DFT results

[GGA-PBE] GaSc3N4 (P-43m), on the lattice of GaY3N4: theoretical smallest direct gap = 1.388 eV
[GGA-PBE] RbNiBr3 (P6_3/mmc): mean atomic volume = 31 Å^3/atom [experiment: volume 28.40 Å³/atom (diffraction)]